Simulation summary

When La2Ti2O7 (P21) is measured, the volume is 12.65 Å³/atom (diffraction). According to DFT (PBE), pyrochlore lanthanum dititanate in Fd-3m has a volume per atom of 13.1 Å^3/atom.